Calculations on MoF6 (P-31m, no. 162) (at 0.5 GPa) with rev-vdW-DF2 yield a calculated E_g^dir of 4.050 eV.
With SevenNet-0 (machine-learned potential), we obtain for VZn7 (Fm-3m) an enthalpy of formation of -0.05 eV/atom.
Calculations on Sc4ZrTaCo6 (I4/mmm, no. 139) with PBEsol yield a mean atomic volume of 14.8 Å3/atom.
With vdW-DF-C09, we obtain for Ca6SnSiO2 (P4/mmm, no. 123) (P4/mmm order with 33% unlike pairs) (remark: doubtful: it includes the strain energy of another functional's geometry) a ΔE relative to the Fm-3m configuration of -3.649 meV/atom.
Calculations on SrRuO3 (P63/mmc, no. 194) with SevenNet-l3i5 (machine-learned potential) yield a mean atomic volume of 12.9 Å3/atom. As measured, SrRuO3 (Pnma) has a volume of 12.08 Å³/atom (diffraction).
Calculations on V2O5 (P-1, no. 2) with GW (G0W0@r²SCAN) yield a calculated band gap of 3.37 eV. In the lab, V2O5 (Pmmn) shows a band gap of 2.24 eV (single crystal, semiconducting state).
With r²SCAN, we obtain for FeZnPb2O6 (R3, no. 146) (+1.5% uniaxial strain along [0001]) a lattice parameter a of 5.455 Å, a cell length c of 14.70 Å, a D_calc of 8.304 g/cm^3, an average nearest-neighbour interatomic distance of 2.056 Å, a shortest O–X distance (X in the first shell) of 1.996 Å and a maximum distance from O to its first-shell neighbors of 2.456 Å.
Calculations on CdZn3Se2Te2 (Pmm2, no. 25) with PBEsol yield a calculated E_g^dir of 0.696 eV.
With HSE06, we obtain for Ba2ZnSbBi (Cmc21, no. 36) a calculated E_g^dir of 0.546 eV.
With PBEsol, we obtain for WRu2Co (Pmm2) a softest optical mode frequency at q = 0 (negative if unstable) of 113.6 cm-1.
Calculations on Mn2N (Pnnm, no. 58) with WC yield a calculated band gap of 0.00 eV.
With r²SCAN+D3(BJ), we obtain for VHfTaS6 (R3) a density of electronic states g(E) within roughly 0.4 eV on either side of the Fermi level of 0.360 states/eV per atom, a spin polarization ratio near the Fermi energy of 94.59 % and a highest spin magnetic moment among all atomic sites of 1.757 μB.